Within r²SCAN, ScZrGe3 [Pmmn] is found to have a volume of 18.6 Å3/atom.

Si(SeO3)2 [P21] was studied in r²SCAN, where its calculated bandgap equals 4.83 eV.

ordered Rb0.5Na0.5BiO2 [C2] was studied in r²SCAN, where its density equals 6.06 g cm⁻³ and its cohesive energy of the solid equals 3.65 eV per atom.

Within r²SCAN, the (311) surface of YNi2 [Fd-3m] (no spin) is found to have a specific surface energy of 1.65 J/m2.

Experimentally, Cu(OH)Cl (P21/c) has an optical gap of 2.4 eV (roughly, taking the absorption edge as indirect, at room temperature, by optical absorption, on a powder). Within HSE06, Cu(OH)Cl [P21/c] is found to have a calculated bandgap of 3.29 eV.

Within GGA-PBE, V7B10P2 [P-6m2] is found to have a density of 5.17 g cm⁻³, an E_hull (compound itself excluded from the hull) of 0 meV/atom, a cohesive energy of the solid of 6.43 eV per atom and a total DOS at the Fermi energy of 0.43 per eV per atom.

Fe3CrO6 [R3] was studied in PBE+U, where its ΔEf equals -1.80 eV per atom.

W5Mn2B13 [P-6m2] was studied in r²SCAN, where its total magnetic moment per atom equals 0.00 μB/atom.

Within GGA-PBE, KPt2Se3 [R-3m] is found to have a ΔEf of -0.65 eV per atom.

In the lab, MnZn3 (α) shows an ordered moment of 2.5 μB (for Mn, neutron diffraction). MnZn3 [C222] was studied in GGA-PBE, where its site magnetic moment (max.) equals 3.49 Bohr magnetons, its net magnetization equals 0.00 T, its absolute DOS spin polarization at EF equals 0.0 % and its ferromagnetic stabilization energy relative to the lowest competing magnetic order equals -33 meV per magnetic atom.

Within r²SCAN, Zr4Cd2In [Cmmm] is found to have a density of 7.66 g cm⁻³, an E_hull (compound itself excluded from the hull) of 18 meV/atom, a cohesive energy of the solid of 4.11 eV per atom and a total DOS at the Fermi energy of 0.94 per eV per atom.

Within r²SCAN+rVV10, Bi2AlSe2BrCl4 [P-1] is found to have a density of 4.94 g cm⁻³, an E_hull (compound itself excluded from the hull) of -6 meV/atom and a cohesive energy of the solid of 3.28 eV per atom.

Within r²SCAN, Sc2Be3C3 [P3m1] is found to have a volume of 9.6 Å3/atom.

CaLu2Ag2S5 [R3m] was studied in r²SCAN, where its incompressibility equals 66 GPa.

Within GGA-PBE, LaCrS3 [Pnma] is found to have a site magnetic moment (max.) of 2.58 Bohr magnetons, a net magnetization of 0.00 T and a ferromagnetic stabilization energy relative to the lowest competing magnetic order of -25 meV per magnetic atom.

ordered MnSe0.5S0.5 [R-3m] was studied in HSE06, where its calculated Eg^dir equals 3.21 eV and its density equals 4.84 g cm⁻³.

CaMn2P2 [P-3m1] was studied in r²SCAN, where its calculated Eg^dir equals 0.91 eV.

Within r²SCAN, I-copper tungsten selenide is found to have a total magnetic moment per atom of 0.00 μB/atom.

As measured, ScNbO4 (P2/c) has an optical gap of 4.8 eV (from a fit with excitons, not a Tauc plot, at room temperature, by diffuse reflectance, on a powder). ScNbO4 [P21/c] was studied in HSE06, where its calculated bandgap equals 3.49 eV.

CsCrMo2O8 [P-3m1] was studied in r²SCAN, where its total magnetic moment per atom equals 0.00 μB/atom.

TiOsP [Pnma] was studied in r²SCAN+rVV10, where its density equals 10.81 g cm⁻³, its E_hull (compound itself excluded from the hull) equals -51 meV/atom, its cohesive energy of the solid equals 6.63 eV per atom and its total DOS at the Fermi energy equals 0.59 per eV per atom.

Experiment gives CuInSe2 (I-42d) a formation enthalpy of -200 kJ/mol, or -0.52 eV/atom. Within r²SCAN+rVV10, chalcopyrite copper indium diselenide [I-42d] is found to have a ΔEf of -0.54 eV per atom.

LiPrAl2 [Cmcm] was studied in r²SCAN, where its volume equals 21.4 Å3/atom.

ScHBr2 [P63/mmc] was studied in r²SCAN+rVV10, where its density equals 4.43 g cm⁻³, its E_hull (compound itself excluded from the hull) equals -9 meV/atom and its cohesive energy of the solid equals 3.91 eV per atom.